DFT results

HSE06@PBE run on Ge3Si3N8 (P-6), -1.6% biaxial strain in the (0001) plane finished: computed minimum vertical band gap = 5.000 eV
PBEsol run on MgCoGeO4 (Imma), biaxial ε_∥ = +1%, (010) plane finished: computed bandgap = 0.54 eV
MACE-MPA-0 (machine-learned potential) run on Li2CoTiO4 (P-1) finished: arithmetic mean of the Voigt and Reuss shear moduli = 66.36 GPa, Young's modulus (Voigt–Reuss–Hill average) = 169.3 GPa, max. Γ phonon freq. (computed cell) = 625.7 cm^-1, E − E(C2/m ordering) = -1.421 meV atom⁻¹
rev-vdW-DF2 run on WMoSe4 (P-6m2), -3.6% biaxial strain in (0001), no Poisson relaxation finished: computed minimum vertical band gap = 1.480 eV [experiment: unstrained WMoSe4 (alloy, P63/mmc): smallest direct gap 1.56 eV (optical absorption at room temperature)]
r2SCAN+rVV10 run on orthorhombic YBa2Cu3O7, biaxial ε_∥ = -3%, (010) plane finished: electronic density of states near the Fermi level (within about 0.4 eV) = 0.265 states/eV per atom
PBE run on Hg6PAs3 (R-3m), keeping the Cd6PAs3 lattice finished: electronic DOS g(E_F) = 0.463 states/eV per atom
PBE run on Cs2FBr (R-3m) finished: density = 3.973 g/cm3, mean distance to the closest neighbouring atom = 3.273 Å, lattice parameter a = 4.703 Å, lattice constant c = 23.88 Å, avg. NN distance at the Br site (6 neighbors) = 3.591 Å
PET-OMat-S (machine-learned potential) run on Ba2FeTe3 (P-6) finished: atomic volume = 50.3 Å³ per atom